Simulation summary

optB86b-vdW run on δ-cesium lead iodide in Pnma finished: average volume per atom = 44.3 Å3/atom [measured: volume 44.39 Å³/atom (293 K, diffraction)]